Calculated properties

PET-OMat-S (machine-learned potential) predicts that tetragonal Mo6CoMn2Ni3 (space group No. 99) has a shear modulus (Hill average) of 56.76 GPa, a Young's modulus (Hill average) of 156.0 GPa, an elastic constant C11 of 383.5 GPa, an elastic constant C12 of 113.1 GPa, an elastic constant C13 of 158.8 GPa and an elastic constant C33 of 253.8 GPa.
DFT-r2SCAN predicts that orthorhombic zinc ferrite (space group No. 74) has a shear modulus (Hill average) of 69.61 GPa, a Young's modulus (Hill average) of 186.3 GPa, a largest spin moment on one atom of 3.936 μB, a Poisson's ratio (Hill average) of 0.338 and a longitudinal speed of sound in a polycrystal of 7.231 km/s. Experiment gives ZnFe2O4 (Fd-3m) a shear modulus of 62.5 GPa (single crystal, Hill average of ultrasonic elastic constants of Watanabe et al.), an ordered moment of 3 μB (single crystal, for Fe, 6 K, single-crystal neutron diffraction) and a longitudinal speed of sound of 6.918 km/s (single crystal, Hill average of ultrasonic elastic constants of Watanabe et al.).
SevenNet-l3i5 (machine-learned potential) predicts that rhombohedral RbScSSe (space group No. 160) (same cell size and shape as KScSSe) has a shear modulus (Hill average) of 28.74 GPa, a Young's modulus (Hill average) of 73.91 GPa, an elastic constant C11 of 91.04 GPa, an elastic constant C12 of 33.08 GPa, an elastic constant C13 of 42.71 GPa and an elastic constant C33 of 101.5 GPa.
SevenNet-l3i5 (machine-learned potential) predicts that tetragonal Re3FePdNi3 (space group No. 99) has a shear modulus (Hill average) of 65.78 GPa, a Young's modulus (Hill average) of 183.6 GPa, an elastic constant C11 of 456.8 GPa, an elastic constant C12 of 257.7 GPa, an elastic constant C13 of 204.7 GPa and an elastic constant C33 of 400.7 GPa.
PET-OMAD-S (machine-learned potential) gives tetragonal Ta8Li (space group No. 139) a shear modulus (Hill average) of 41.86 GPa, a Young's modulus (Hill average) of 115.8 GPa, an elastic constant C11 of 200.3 GPa, an elastic constant C12 of 145.3 GPa, an elastic constant C13 of 147.7 GPa and an elastic constant C33 of 198.2 GPa.
GFN1-xTB (tight binding) predicts that tetragonal HgCu8 (space group No. 139) has a shear modulus (Hill average) of 11.06 GPa, a Young's modulus (Hill average) of 30.60 GPa, an elastic constant C11 of 60.44 GPa, an elastic constant C12 of 29.19 GPa, an elastic constant C13 of 37.08 GPa and an elastic constant C33 of 68.62 GPa.
EAM (force field) gives trigonal Co3Pd2 (space group No. 164) a shear modulus (Hill average) of 59.32 GPa, a Young's modulus (Hill average) of 160.8 GPa, an elastic constant C11 of 270.6 GPa, an elastic constant C12 of 161.5 GPa, an elastic constant C13 of 127.1 GPa and an elastic constant C33 of 297.1 GPa.
PET-MAD-S 1.6 (machine-learned potential) predicts that Sr5PbSe6 (space group P-31m) (on the lattice of Sr5PbTe6) has a shear modulus (Hill average) of 16.07 GPa, a Young's modulus (Hill average) of 36.74 GPa, an elastic constant C11 of 42.37 GPa, an elastic constant C12 of 8.22 GPa, an elastic constant C13 of -1.71 GPa and an elastic constant C33 of 60.45 GPa.
DFT-PBEsol gives SrBiFeNbO6 (space group R3) (remark: doubtful: the cell is unstable against strain in DFT) a shear modulus (Hill average) of 45.10 GPa, a Young's modulus (Hill average) of 118.5 GPa, an elastic constant C11 of 178.4 GPa, an elastic constant C12 of 89.38 GPa, an elastic constant C13 of 74.90 GPa and an elastic constant C33 of 136.3 GPa.
PET-OMat-S (machine-learned potential) predicts that trigonal V3Mo2Cr4 (space group No. 164) has a shear modulus (Hill average) of 77.87 GPa, a Young's modulus (Hill average) of 209.4 GPa, an elastic constant C11 of 320.5 GPa, an elastic constant C12 of 168.2 GPa, an elastic constant C13 of 183.5 GPa and an elastic constant C33 of 306.0 GPa.
PET-OMAD-S (machine-learned potential) gives orthorhombic ZrTa3Zn2 (space group No. 42) a shear modulus (Hill average) of 71.81 GPa, a Young's modulus (Hill average) of 187.4 GPa, a Poisson's ratio (Hill average) of 0.305, a longitudinal speed of sound in a polycrystal of 4.511 km/s, a transverse speed of sound in a polycrystal of 2.390 km/s and an elastic Debye temperature of 310.3 K.
PET-MAD-S 1.6 (machine-learned potential) predicts that orthorhombic CaY2Au2AgIn3 (space group No. 44) has a shear modulus (Hill average) of 29.04 GPa, a Young's modulus (Hill average) of 76.31 GPa, a highest zone-centre vibration of the computed cell of 194.5 cm⁻¹, an energy relative to the Amm2 order of -2.278 meV/atom, a Poisson's ratio (Hill average) of 0.314 and a longitudinal speed of sound in a polycrystal of 3.548 km/s.
SevenNet-l3i5+D3(BJ) (machine-learned potential) predicts that monoclinic LaLuCl2Br4 (space group No. 5) has a shear modulus (Hill average) of 4.26 GPa, a Young's modulus (Hill average) of 11.24 GPa and a Poisson's ratio (Hill average) of 0.318.
MACE-MPA-0 (machine-learned potential) gives tetragonal Na2CoSnSe4 (space group No. 82) (remark: doubtful: it relaxed to a cell whose proportions differ from the given one's by over 8%) a shear modulus (Hill average) of 6.22 GPa, a Young's modulus (Hill average) of 17.19 GPa, an elastic constant C11 of 44.17 GPa, an elastic constant C12 of 25.25 GPa, an elastic constant C13 of 25.26 GPa and an elastic constant C33 of 21.59 GPa.
PET-OMat-S+D3(BJ) (machine-learned potential) gives monoclinic Ba5MgTe5S (space group No. 8) a shear modulus (Hill average) of 17.15 GPa, a Young's modulus (Hill average) of 43.58 GPa, a Poisson's ratio (Hill average) of 0.271, a longitudinal speed of sound in a polycrystal of 3.316 km/s, a transverse speed of sound in a polycrystal of 1.859 km/s and an elastic Debye temperature of 182.4 K.
DFT-PBEsol gives rhombohedral BaRa2Ga3Si3H3 (space group No. 146) (same cell size and shape as BaRa2Al3Si3H3) a shear modulus (Hill average) of 37.42 GPa, a Young's modulus (Hill average) of 88.45 GPa, an elastic constant C11 of 113.2 GPa, an elastic constant C12 of 18.67 GPa and an elastic constant C13 of 25.16 GPa.
PET-OMat-S (machine-learned potential) predicts that tetragonal Sc2Ir11AuIn2 (space group No. 139) has a shear modulus (Hill average) of 96.08 GPa, a Young's modulus (Hill average) of 251.4 GPa, an elastic constant C11 of 369.6 GPa, an elastic constant C12 of 102.4 GPa, an elastic constant C13 of 182.7 GPa and an elastic constant C33 of 290.2 GPa.
MACE-MPA-0 (machine-learned potential) gives tetragonal MgHgPb2As4 (space group No. 82) a shear modulus (Hill average) of 9.18 GPa, a Young's modulus (Hill average) of 25.73 GPa, an elastic constant C11 of 49.58 GPa, an elastic constant C12 of 38.39 GPa, an elastic constant C13 of 40.31 GPa and an elastic constant C33 of 57.08 GPa.
PET-MAD-S 1.6+D3(BJ) (machine-learned potential) predicts that trigonal Hf2TiS4Se2 (space group No. 156) has a shear modulus (Hill average) of 25.81 GPa, a Young's modulus (Hill average) of 63.09 GPa, an elastic constant C11 of 130.1 GPa, an elastic constant C12 of 24.78 GPa, an elastic constant C13 of 9.61 GPa and an elastic constant C33 of 43.34 GPa.
DFT-r2SCAN gives hexagonal Zr3PtNiMnAl3 (space group No. 174) a shear modulus (Hill average) of 67.88 GPa, a Young's modulus (Hill average) of 177.2 GPa, an elastic constant C11 of 236.2 GPa, an elastic constant C12 of 92.63 GPa, an elastic constant C13 of 129.4 GPa and an elastic constant C33 of 192.5 GPa.
DFT-PBEsol gives rhombohedral lead zirconate (space group No. 148) a shear modulus (Hill average) of 24.13 GPa, a Young's modulus (Hill average) of 60.85 GPa, an elastic constant C11 of 170.4 GPa, an elastic constant C12 of 78.43 GPa and an elastic constant C13 of 28.88 GPa.
SevenNet-0 (machine-learned potential) gives rhombohedral AuAlSe2 (space group No. 160) a shear modulus (Hill average) of 7.42 GPa, a Young's modulus (Hill average) of 20.67 GPa, an elastic constant C11 of 87.10 GPa, an elastic constant C12 of 71.74 GPa, an elastic constant C13 of 15.25 GPa and an elastic constant C33 of 19.90 GPa.
DFT-r2SCAN gives orthorhombic MgCd2SSe2 (space group No. 44) a shear modulus (Hill average) of 16.64 GPa, a Young's modulus (Hill average) of 45.24 GPa, a Poisson's ratio (Hill average) of 0.360, a longitudinal speed of sound in a polycrystal of 4.083 km/s and a transverse speed of sound in a polycrystal of 1.912 km/s.
MACE-MPA-0 (machine-learned potential) predicts that monoclinic HfZr2VN4 (space group No. 5) has a shear modulus (Hill average) of 119.7 GPa, a Young's modulus (Hill average) of 308.0 GPa, a Poisson's ratio (Hill average) of 0.287, a longitudinal speed of sound in a polycrystal of 6.864 km/s, a transverse speed of sound in a polycrystal of 3.750 km/s and an elastic Debye temperature of 553.0 K.